{"compound": "SiZr2", "space_group": "I4/mcm", "system": "in the unit cell of Zr2Ga", "method": "PBEsol", "calculated E_g [eV]": 0.00, "experiment": "unstrained SiZr2 (tetragonal, I4/mcm): band gap = 0 eV (metallic, no gap)"}
{"compound": "Cu5Ta3", "space_group": "P-6m2", "method": "SevenNet-0 (machine-learned potential)", "heat of formation [eV per atom]": 0.28}
{"compound": "OPb", "space_group": "Pmn21", "method": "PET-OMat-S+D3(BJ) (machine-learned potential)", "V/N [Å³ per atom]": 19.0, "experiment": "OPb (P4/nmm): volume = 19.68 Å³/atom (77 K, diffraction)"}
{"compound": "Cs2FeGaS4", "space_group": "C2", "system": "(001) in-plane biaxial strain of +1.5%", "method": "LDA", "remark": "doubtful", "directionally averaged hole effective mass (harmonic mean) [m_e]": 2.686}
{"compound": "BiCr3Na2O8", "space_group": "R-3m", "method": "PBE+U", "net spin moment [μB per atom]": 0.00}
{"compound": "rock-salt ClK", "space_group": "Fm-3m", "method": "LDA", "heat of formation [eV per atom]": -2.13, "experiment": "formation enthalpy = -436.75 kJ/mol (298.15 K)"}
{"compound": "Al3Ga2InN6", "space_group": "P3m1", "system": "under uniaxial strain of -3% in the [0001] direction", "method": "PBEsol", "avg. transverse strain ε_T [%]": 0.751}
{"compound": "O3TiV", "space_group": "R3c", "method": "LAK", "net spin moment [μB per atom]": 0.00}
{"compound": "3C-CSi", "space_group": "F-43m", "system": "(001) in-plane biaxial strain of -0.5%", "method": "PBEsol", "static dielectric constant κ": 10.4, "experiment": "unstrained CSi (3C, F-43m): static permittivity = 9.7 (298 K)"}
{"compound": "Ga3AlN2P2", "space_group": "Cmm2", "system": "+1.2% biaxial strain in the (001) plane", "method": "MACE-MPA-0 (machine-learned potential)", "strain-induced change in total energy [meV atom⁻¹]": 1.498, "mean biaxial stress (tension positive) [GPa]": 1.265}
{"compound": "ordered In0.5Ga0.5Se", "space_group": "P3m1", "system": "under uniaxial strain of -3% in the [11-20] direction", "method": "HSE06@PBE", "calculated minimum direct band gap [eV]": 1.186}
{"compound": "rock-salt AsGa", "method": "PBEsol", "density of electronic states g(E) within roughly 0.2 eV on either side of the Fermi level [states/eV per atom]": 0.543, "mean carrier speed at the Fermi energy [10⁵ m/s]": 9.713, "total energy per atom referenced to the zinc-blende (B3) structure [meV atom⁻¹]": 267.6}
{"compound": "CdLiSn", "space_group": "P63/mmc", "method": "r2SCAN", "calculated E_g [eV]": 0.00}
{"compound": "CaCu5-type Co5La", "system": "(0001) in-plane biaxial strain of +1.5%", "method": "MACE-MPA-0 (machine-learned potential)", "strain-induced change in total energy [meV atom⁻¹]": 2.924, "mean biaxial stress (tension positive) [GPa]": 2.102}
{"compound": "K2GeF6", "space_group": "P-3m1", "method": "MACE-MPA-0 (machine-learned potential)", "lowest zone-centre optic mode frequency (negative when imaginary) [cm⁻¹]": 57.09}
{"compound": "Ti2Pt2SiGe", "space_group": "P-4m2", "system": "+1.6% biaxial strain in the (001) plane, other dimensions held", "method": "PBE", "mean nearest-neighbor separation [Å]": 2.590, "minimum first-shell distance around Pt [Å]": 2.567, "longest Pt bond length in the first coordination shell [Å]": 2.633}
{"compound": "HfOS", "space_group": "P213", "method": "CHGNet 0.3.0 (machine-learned potential)", "V/N [Å³ per atom]": 15.5}
{"compound": "ordered Ta0.5Nb0.5Al5", "space_group": "P312", "system": "(0001) in-plane biaxial strain of +2.25%", "method": "PBE", "V/N [Å³ per atom]": 16.8}
{"compound": "AgCu2In", "space_group": "Pm", "method": "r2SCAN", "heat of formation [eV per atom]": 0.03}
{"compound": "NiO", "space_group": "P42/mnm", "method": "PBEsol", "density [g/cm3]": 5.734, "mean nearest-neighbor separation [Å]": 1.874, "a-axis length [Å]": 5.528, "length of lattice vector c [Å]": 2.831, "average nearest-neighbor distance at the 4-coordinate Ni site [Å]": 1.894, "experiment": "NiO (fcc, Fm-3m): density = 6.72 g/cm³"}
{"compound": "ordered W0.5Mo0.5Te2", "system": "sheet, -1.2% in-plane biaxial strain", "method": "PBEsol", "ionisation energy [eV]": 4.81}
{"compound": "CaO9Pb2Zr3", "space_group": "P4mm", "system": "(001) in-plane biaxial strain of -1%", "method": "vdW-DF-cx", "calculated minimum direct band gap [eV]": 3.226}
{"compound": "cubic perovskite MnO3Sr", "method": "PBEsol", "remark": "not the ground state; doubtful", "density of electronic states g(E) within roughly 0.2 eV on either side of the Fermi level [states/eV per atom]": 0.282, "spin polarization near E_F [%]": 97.42}
{"compound": "SbSe4V", "space_group": "P-6m2", "system": "+3% (11-20) biaxial strain, out-of-plane dimension fixed", "method": "PBE+D3(BJ)", "net spin moment [μB per atom]": 0.16}